Calculated properties

CsRbSnCl6 (F-43m, No. 216) by DFT-PBE → shear modulus (Hill average) 4.69 GPa, Young's modulus (Hill average) 12.02 GPa, elastic constant C11 14.16 GPa, elastic constant C12 6.74 GPa, elastic constant C44 5.48 GPa
InH2F (P4/mmm, No. 123) by DFT-PBE → lowest optical phonon at the zone centre (negative if imaginary) 70.37 cm⁻¹
GeSi3 (P3m1), -1% biaxial strain in the (10-10) plane by PBEsol0 → calculated smallest direct gap 2.030 eV
Se (P3121, No. 152) by PBE+D3(BJ) → volume 24.4 Å³/atom; vs experiment: volume = 27.26 Å³/atom (diffraction)
VReS4, nanosheet, +4.5% uniaxial strain along a shortest lattice vector by DFT (LDA) → electron affinity 4.85 eV
CdZnSn2O6 (R3, No. 146) by PBE0@PBE → calculated band gap 3.34 eV
LaPdBiSb (P4/nmm, No. 129) by PW91 → formation energy -0.85 eV/atom
beta-PbF2 by GW (G₀W₀@PBEsol) → calculated smallest direct gap 6.580 eV; vs experiment: band gap = 5.0 eV (cubic)
KSbSe2 (P2/c, No. 13), -4.5% biaxial strain in the (100) plane by DFT-PBE → energy relative to the unstrained cell 12.49 meV/atom, mean in-plane stress, positive in tension -1.323 GPa
Hf5TiN6 (P-3m1) by DFT-PBE → formation energy -1.72 eV/atom
hexagonal WO3 (P6/mmm, No. 191) by DFT-PBEsol → shear modulus (Hill average) 117.3 GPa, Young's modulus (Hill average) 290.8 GPa, elastic constant C11 390.1 GPa, elastic constant C12 91.36 GPa, elastic constant C13 32.35 GPa
BaSrAl8 (C2/m, No. 12) by PET-OMAD-S (machine-learned potential) → bulk modulus 51 GPa
Al5P4Sb (Imm2, No. 44) by DFT-PBE → mean electron effective mass 0.34 m_e
Li6CdZn (R-3m, No. 166) by TPSS → volume 17.3 Å³/atom
LiZnAlF6 (P312) by DFT-PBE → hole mass (harmonic mean over directions) 2.081 m_e
In2SeS (Pmn21) by DFT-PBE → volume 27.7 Å³/atom